When Rh2ZnAl in Fm-3m is calculated with r2SCAN meta-GGA, the E_f is -0.86 eV/atom.

We ran r²SCAN, of the electrons alone, at long wavelengths on ordered Na0.5Li1.5ZnCl4 in No. 11 and found that its birefringence is 0.050 and its optical index n is 1.666.

Experimentally, CaAgAs (P-62m) has a volume of 21.32 Å³/atom (diffraction). We ran r2SCAN meta-GGA on CaAgAs in No. 62 and found that its average volume per atom is 21.5 Å³/atom.

When YMoB2 in No. 62 is calculated with r2SCAN meta-GGA, the average volume per atom is 13.2 Å³/atom.

When NaCd3Sn in No. 139 (wavelength: 1550, thickness: 10) is calculated with r²SCAN, for the best-conducting or the mean polarisation, the lowest plasmon resonance energy (max-conductivity or avg. polarization) is 9.34 eV.

When cesium trichlorostannate in No. 161 is calculated with r²SCAN+rVV10, the net magnetic moment μ is 0.00 μB/atom.

We ran DFT (PBEsol) on Rb2LiAlF6 in No. 225 and found that its electronic dielectric constant is 2.22, its min. optical phonon freq. (Γ point) is 110 cm^-1, its maximum phonon frequency ω_max at Γ (with NAC) is 604 cm^-1 and its average frequency of the IR-active modes is 151 cm^-1.

When Sn2GeSe3 in No. 156 is calculated with HSE06 hybrid DFT, the theoretical electronic band gap is 0.34 eV.

We ran rev-vdW-DF2 on KMgRhF6 in No. 216 and found that its average volume per atom is 14.1 Å³/atom.

We ran r²SCAN+rVV10 on LuScW2N6 in R3 and found that its E_f is -1.18 eV/atom.

When SrAlSi3 in I4mm is calculated with r2SCAN meta-GGA, the bulk modulus B0 is 71 GPa.

We ran the Bethe-Salpeter equation (on r²SCAN's bands) on BNH2 in No. 36 and found that its BSE binding energy of the lowest singlet exciton is 0.532 eV.